Computed values

Within LDA, LaMn₂Ga₂ (No. 139) (remark: not the ground state) is found to have a net magnetic moment of 1.40 μB per atom. SrCu₂Ga₃ (No. 191) was studied in r²SCAN, where its resistivity times mean free path, ρλ (along c) equals 13.55 10⁻¹⁶ Ω m². NiPdAg₂O₄ (No. 10) (+2% (001) biaxial strain) was studied in PBEsol+U, where its calculated band gap equals 0.00 eV. Within SCAN+rVV10, Hf₃Ru₂Pd (No. 123) is found to have a calculated band gap of 0.00 eV. IrRhPt10 (I4/mmm) (at 4.5 GPa) was studied in r2SCAN+SOC, where its density of states within about 0.4 eV of the Fermi level equals 1.326 states/eV per atom. Within vdW-DF-cx, ZrRuAu2 (P4/mmm) is found to have a formation energy of -0.40 eV per atom. Within r²SCAN, Ca2InNi2 (Immm) is found to have a density of 4.980 g/cm³, a mean distance to the nearest neighbour of 2.696 Å, a lattice constant a of 4.224 Å, a lattice constant b of 5.553 Å, a lattice constant c of 8.882 Å and a mean distance from the In site to its 4 nearest neighbours of 2.633 Å. Measurements on Mg2GeO4 (spinel, Fd-3m) find an optical gap of 5.1 eV (film, spectroscopic ellipsometry). spinel Mg₂GeO₄ (ε_[001] = -3%, uniaxial) was studied in GW (G0W0 from HSE06), where its calculated smallest direct gap equals 6.773 eV. Within AM05, In₂Ga₃AsSb₄ (No. 160) is found to have a calculated band gap of 0.00 eV. NiYScSiO₆ (No. 146) was studied in HSE, where its density equals 5.238 g/cm³, its mean distance to the nearest neighbour equals 1.880 Å, its lattice constant a equals 5.250 Å, its lattice constant c equals 12.61 Å, its mean distance from Y to its 3 nearest neighbours equals 2.168 Å and its mean distance from Sc to its 3 nearest neighbours equals 2.109 Å. In experiments on MoP (P-6m2), the bulk modulus is 213 GPa (WC-type hexagonal, powder, 300 K, high-pressure synchrotron XRD). Within PET-OMAD-S (machine-learned potential), WC-type MoP is found to have a bulk modulus of 218 GPa. Within PET-OMat-S (machine-learned potential), ThSi2-type YSi₂ (+1.5% (001) biaxial strain) is found to have an energy relative to the unstrained cell of 1.917 meV/atom and a mean in-plane stress, positive in tension of 0.875 GPa. Within BEEF-vdW, HfZr₃Cl₈ (No. 160) is found to have a bulk modulus of 33 GPa. Experiment gives unstrained CuInSe2 (chalcopyrite, I-42d) a band gap of 1.01 eV (300 K). Within rSCAN, CuAu-type CuInSe₂ (-3% (001) biaxial strain) (remark: doubtful: the gap is so narrow that the bands may be crossed or inverted) is found to have a calculated band gap of 0.02 eV. Within HSE, SrZrNi₂ (No. 123) is found to have a lowest optical phonon at the zone centre (negative if imaginary) of 56.09 cm⁻¹. In experiments on Te (phase not stated), the highest zone-centre phonon is 142 cm⁻¹ (single crystal, 300 K, transverse mode, E perpendicular to c, infrared reflectivity oscillator fit). Te (P3221) was studied in rVV10 (remark: without LO-TO splitting), where its highest zone-center phonon frequency equals 161 cm⁻¹.